Calculated properties

Q: What does PBEsol give for Ba2HfTiSe6 (P-3m1) (+1% uniaxial strain along [0001])?
A: The lattice constant a is 7.006 Å, the lattice constant c is 6.151 Å, the density is 6.192 g/cm³, the mean distance to the nearest neighbour is 2.762 Å, the shortest distance from Ba to its first shell of neighbours is 3.504 Å and the longest distance from Ba to its first shell of neighbours is 3.732 Å.

Q: What does r²SCAN give for BaPbZrSnO$_{6}$ (#99) (remark: doubtful: it includes the strain energy of another functional's geometry)?
A: The formation energy is -2.63 eV per atom.

Task: estimate the PBEsol result for Au$_{2}$AgSn (#38) (+3% uniaxial deformation along [001]).
Answer: longest distance from Au to its first shell of neighbours 3.177 Å and mean transverse strain -1.222 %

Task: estimate the PBEsol result for ilmenite NaNbO$_{3}$.
Answer: volume 12.8 Å³ per atom
In the lab, it shows a volume of 12.83 Å³/atom (diffraction).

Q: What does SevenNet-0 (machine-learned potential) give for FeNi$_{5}$O$_{6}$ (#12) ((001) biaxial strain, ε = +2%) (remark: not the ground state)?
A: The energy relative to the unstrained cell is 5.780 meV/atom and the mean in-plane stress, positive in tension is 4.862 GPa.

Q: What does PBEsol give for CsK3Se6 (Cm)?
A: The hole mass (harmonic mean over directions) is 1.373 m_e.

Q: What does PBEsol give for PtS (#131) ((001) biaxial strain, ε = +2%) (remark: without LO-TO splitting)?
A: The highest zone-center phonon is 471 cm⁻¹.

Task: estimate the PBE result for TaNBr (#65) (at 4 GPa).
Answer: lattice constant a 6.721 Å, lattice constant b 9.593 Å, lattice constant c 3.159 Å, density 8.963 g/cm³, mean distance to the nearest neighbour 2.231 Å and shortest distance from Ta to its first shell of neighbours 2.011 Å

Q: What does PBEsol give for Hg$_{2}$Zn$_{2}$Se$_{2}$TeS (#156)?
A: The volume is 25.9 Å³ per atom.

Task: estimate the PBEsol result for KScHf$_{2}$Se$_{6}$ (#38).
Answer: volume 27.7 Å³ per atom

Task: estimate the PBE+U result for Co$_{2}$OF$_{3}$ (#74).
Answer: lattice constant a 6.253 Å, lattice constant b 6.827 Å and lattice constant c 6.379 Å

Q: What does PBEsol give for WTi$_{3}$Si$_{4}$ (#6) (uniaxial [100] strain of +1%, laterally clamped)?
A: The mean distance to the nearest neighbour is 2.468 Å, the shortest distance from Si to its first shell of neighbours is 2.394 Å and the longest distance from Si to its first shell of neighbours is 2.733 Å.

Q: What does PBE give for InCu$_{7}$O$_{4}$ (#12) (+3.6% (001) biaxial strain, out-of-plane dimension fixed)?
A: The mean distance to the nearest neighbour is 1.955 Å, the shortest distance from O to its first shell of neighbours is 1.866 Å and the longest distance from O to its first shell of neighbours is 1.930 Å.

Q: What does LDA give for trigonal Zr2SSeTe2 (P3m1) (remark: doubtful)?
A: The density of states within about 0.2 eV of the Fermi level is 0.261 states/eV per atom.

Task: estimate the HSE06@PBE result for ZrSiC$_{2}$ (#8) (at 1.5 GPa).
Answer: calculated smallest direct gap 0.902 eV

Q: What does PBEsol give for a two-dimensional (2D) nanosheet of VZrS$_{2}$Se$_{2}$?
A: The density of states within about 0.2 eV of the Fermi level is 0.517 states/eV per atom, the spin polarisation near the Fermi level is 70.52 % and the largest spin moment on one atom is 1.023 μB.